At the HSE level, RaAlInTe4 (I222) (-2.4% uniaxial strain along [100]) (remark: without LO-TO splitting) shows a highest optical phonon frequency at Γ of 317 1/cm.
According to rVV10, hexagonal W₂O₃ (P6₃/mmc) (remark: without LO-TO splitting) has a highest optical phonon frequency at Γ of 648 1/cm.
According to HSE06+D3(BJ), monoclinic BiInSb₂S₆ (Cm) (at 4 gigapascals) (remark: without LO-TO splitting) has a highest optical phonon frequency at Γ of 325 1/cm.
At the HSE level, cubic Sn₃InO (Pm3̄m) (biaxial ε∥ = +1%, (001) plane) (remark: without LO-TO splitting) shows a highest optical phonon frequency at Γ of 89 1/cm.
At the GGA-PBEsol level, tetragonal LaIrAs (I4₁md) (+2% equibiaxial strain in (100), other strain components zero) (remark: without LO-TO splitting) shows a highest optical phonon frequency at Γ of 229 1/cm.
At the GGA-PBEsol level, antiperovskite Sr₃SnO (remark: without LO-TO splitting) shows a highest optical phonon frequency at Γ of 250 1/cm.
According to r²SCAN, orthorhombic NaYSeTe (I2₁2₁2₁) (biaxial ε∥ = +1.6%, (001) plane) (remark: without LO-TO splitting) has a highest optical phonon frequency at Γ of 223 1/cm.
At the HSE level, hexagonal Sr₂ZnCuAs₂ (P6̄m2) (remark: without LO-TO splitting) shows a highest optical phonon frequency at Γ of 239 1/cm.
According to GGA-PBEsol, rhombohedral Li₅H₄F (R3̄m) (remark: without LO-TO splitting) has a highest optical phonon frequency at Γ of 1107 1/cm.
At the GGA-PBEsol level, rhombohedral MgZnSe₂ (R3m) (at 6 gigapascals) (remark: without LO-TO splitting) shows a highest optical phonon frequency at Γ of 338 1/cm.
At the HSE level, orthorhombic Rb₂TlI₃ (Immm) (biaxial ε∥ = +0.75%, (001) plane) (remark: without LO-TO splitting) shows a highest optical phonon frequency at Γ of 75 1/cm.
According to GGA-PBEsol, hexagonal PbTe (P6₃/mmc) (remark: without LO-TO splitting) has a highest optical phonon frequency at Γ of 108 1/cm. As measured, PbTe (Fm-3m) has a highest zone-centre phonon of 31.7 cm⁻¹ (a transverse optical mode, at 300 K).